Within r2SCAN, Ta2NbMoP4 (P3m1) ((0001) plane strained biaxially by +3%) is found to have a computed band-gap energy of 0.0 eV.
Sn2GeSi5 (Cm) was studied in MACE-MPA-0 (machine-learned potential), where its Debye temperature ΘD from the average sound velocity equals 315.6 K.
CdZnW2O8 (P2) (uniaxial strain ε = +0.8% along [001]) was studied in CHGNet 0.3.0 (machine-learned potential), where its strain energy Es equals 0.312 meV atom⁻¹ and its uniaxial stress σ (positive in tension) equals 1.014 GPa.
Sr3LaTaAl3O12 (Amm2) (uniaxial strain ε = +1.6% along [100]) was studied in MACE-MPA-0 (machine-learned potential), where its volume per atom equals 12 Å³ per atom.
RuPtGeSi (P21) was studied in PET-OMat-S (machine-learned potential), where its E_f equals -0.4 eV/atom.
CaPbO2 (Pmma) was studied in MACE-MPA-0 (machine-learned potential), where its B0 equals 47 GPa.
Within PBE, Mg3Cd3Zn2S8 (C2/m) (at a pressure of 4.5 GPa) is found to have a hole eff. mass (directional harmonic avg.) of 0.528 m₀.
In the lab, unstrained SrRuO3 (orthorhombic, Pnma) shows a density of 6.484 g/cm³. monostrontium ruthenate (I4/mcm) (uniaxial strain ε = +1% along [001]) was studied in PBE, where its a-axis lattice constant equals 5.546 Å, its cell length c equals 8.113 Å, its crystal density equals 6.301 g/cm³, its mean distance to the closest neighbouring atom equals 2.118 Å, its shortest O nearest-neighbour distance equals 1.997 Å and its first-shell O bond distance (max.) equals 2.028 Å.
Tl3ClBr2 (P-6m2) ((0001) plane strained biaxially by -2.4%) was studied in PBEsol, where its CBM effective mass equals 0.27 m₀.
Li2SbOF5 (P31) was studied in PBE, where its E_f equals -2.4 eV/atom.
Within revPBE, LaSc2In2N5 (R3m) (using the YSc2In2N5 cell parameters) is found to have a computed band-gap energy of 0.8 eV.
TaCr3VN5 (Cm) (+3.6% uniaxial strain along [010]) was studied in MACE-MPA-0 (machine-learned potential), where its strain energy Es equals 11.15 meV atom⁻¹ and its uniaxial stress σ (positive in tension) equals 10.81 GPa.
In3Al (P4/mmm) was studied in WC, where its volume per atom equals 24 Å³ per atom.
Within PBEsol, CsGa7 (R-3m) (uniaxial strain ε = +1% along [0001]) is found to have a density of states within about 0.4 eV of the Fermi energy of 0.207 states/eV per atom, a strain energy Es of 0.420 meV atom⁻¹ and a uniaxial stress σ (positive in tension) of 0.808 GPa.
Within PBEsol, In3P2As (Imm2) (remark: without LO-TO splitting) is found to have a maximum zone-center phonon frequency (no LO-TO splitting) of 322 cm-1.
TaTiV2O8 (Cm) ((001) plane strained biaxially by -1%) was studied in PBEsol, where its maximum site-projected spin moment equals 1.020 μ_B, its strain energy Es equals 2.743 meV atom⁻¹ and its half-trace of the in-plane stress tensor (compression negative) equals -3.726 GPa.
PtPdAu2 (P2/m) was studied in EAM (force field), where its lowest optical-branch frequency at the BZ center (negative for an imaginary mode) equals 52.60 cm-1.
CdZnSe2 (P3m1) was studied in PBEsol+D3, where its Debye temperature ΘD from the average sound velocity equals 198.7 K.
Hf3CN (R-3) was studied in PBEsol, where its crystal density equals 13.37 g/cm³, its mean distance to the closest neighbouring atom equals 2.237 Å, its a-axis lattice constant equals 5.567 Å, its cell length c equals 15.59 Å and its mean distance d_avg of the 4 nearest atoms from the Hf site equals 2.257 Å.
Within B3LYP+D3(BJ), Mg2TiGeO6 (R3) (using the Mg2SnGeO6 cell parameters) is found to have a computed lowest direct bandgap of 4.935 eV.
Within WC, InAlN2 (P3m1) is found to have a volume per atom of 13 Å³ per atom.
Be2Hf2AlSb (P-6m2) was studied in TPSS, where its density of states within about 0.2 eV of the Fermi energy equals 0.158 states/eV per atom.
InGa4P2Sb3 (R3m) was studied in PBEsol, where its a-axis lattice constant equals 4.198 Å, its cell length c equals 51.45 Å, its crystal density equals 5.208 g/cm³ and its mean distance to the closest neighbouring atom equals 2.490 Å.
NbWS3Se (P3m1) (+2% biaxial strain in the (0001) plane) was studied in r2SCAN, where its computed band-gap energy equals 0.0 eV.
TiTaC2 (R3m) ((0001) plane strained biaxially by -2%) was studied in PET-MAD-S 1.6 (machine-learned potential), where its volume per atom equals 13 Å³ per atom.
Within Stillinger-Weber (force field), HgZnSe2 (P3m1) is found to have a B0 of 59 GPa.
Within PET-MAD-S 1.6+D3(BJ) (machine-learned potential), a sheet of MoTe2 is found to have a lowest optical-branch frequency at the BZ center (negative for an imaginary mode) of 108.7 cm-1.
Within PBE, a 2D form of elemental phosphorus (under an in-plane biaxial strain of -1.6%) is found to have an E_vac − E_VBM of 5.0 eV.
Mo4S3Te5 (Cm) (uniaxial strain ε = -0.75% along [100]) was studied in r2SCAN+rVV10, where its volume per atom equals 23 Å³ per atom.
Experiment gives Ag3SbS3 (R3c) a volume of 21.94 Å³/atom (diffraction). pyrargyrite (silver orthothioantimonite) was studied in PBEsol, where its volume per atom equals 21 Å³ per atom.
Within LDA, B3N2P (Cm) (uniaxial strain ε = +1.2% along [010]) is found to have a computed band-gap energy of 1.3 eV.
Within r2SCAN, InZnSiN3 (Cc) (+1.2% biaxial strain in the (001) plane) is found to have a hole eff. mass (directional harmonic avg.) of 0.819 m₀, a strain energy Es of 3.683 meV atom⁻¹ and a half-trace of the in-plane stress tensor (compression negative) of 4.231 GPa.